{"formula": "SrNiSO6", "sg": "P312, no. 149", "case": "biaxially strained by +0.5% in the (0001) plane", "xc": "DFT-PBEsol", "electron effective mass [electron masses]": 2.61}
{"formula": "In5GaAs4Sb2", "sg": "P3m1", "xc": "DFT-r2SCAN", "lattice constant a [Å]": 4.377, "lattice constant c [Å]": 21.51, "density [g/cm³]": 5.523, "mean distance to the nearest neighbour [Å]": 2.642}
{"formula": "beta-tellurium dioxide", "case": "-0.8% [001] uniaxial strain", "xc": "rev-vdW-DF2", "energy relative to the unstrained cell [meV/atom]": 0.133, "uniaxial stress, positive in tension [GPa]": -0.246}
{"formula": "magnesia (MgO)", "xc": "DFT-PBEsol", "density [g/cm³]": 3.576, "mean distance to the nearest neighbour [Å]": 2.107, "lattice constant a [Å]": 4.215, "mean distance from the Mg site to its 6 nearest neighbours [Å]": 2.107, "measured": "density = 3.58 g/cm³ (Irtran 5), a = 4.2 Å (periclase, fully sintered)"}
{"formula": "Nb2Ni2Zn3", "sg": "C2/m, no. 12", "xc": "WC", "computed band gap [eV]": 0.0}
{"formula": "Hg3Zn3Se5Te", "sg": "P3m1, no. 156", "xc": "DFT (LDA)", "volume [Å³ per atom]": 26}
{"formula": "TaNb3P8", "sg": "P1, no. 1", "case": "biaxially strained by +2.4% in the (001) plane", "xc": "GAM", "remark": "doubtful: it relaxed to a cell whose proportions differ from the given one's by over 8%", "volume [Å³ per atom]": 15}
{"formula": "C52H32N6", "sg": "P-1", "case": "at 1.5 GPa", "xc": "r2SCAN+D3(BJ)", "remark": "doubtful: the cell isn't fully relaxed", "volume [Å³ per atom]": 9, "measured": "C52H32N6 (P-1) at ambient pressure: volume = 10.63 Å³/atom (295 K, diffraction)"}
{"formula": "Hg3ZnSTe3", "sg": "R3m", "xc": "DFT-PBEsol", "shear modulus (Hill average) [GPa]": 14.76, "Young's modulus (Hill average) [GPa]": 39.95, "elastic constant C11 [GPa]": 70.59, "elastic constant C12 [GPa]": 37.12, "elastic constant C13 [GPa]": 28.90, "elastic constant C33 [GPa]": 77.39}
{"formula": "In3GaAs4", "sg": "Amm2", "case": "+4.5% biaxial strain in the (001) plane", "xc": "r2SCAN50", "volume [Å³ per atom]": 29}
{"formula": "Y3Pd3Al2Cd", "sg": "Amm2", "xc": "DFT-PBEsol", "volume [Å³ per atom]": 20}
{"formula": "Ba2Mg2Sb3", "sg": "C2/m, no. 12", "case": "uniaxially strained by +1% along [001], zero transverse strain", "xc": "PET-OMat-S (machine-learned potential)", "energy relative to the unstrained cell [meV/atom]": 0.670, "uniaxial stress, positive in tension [GPa]": 0.615}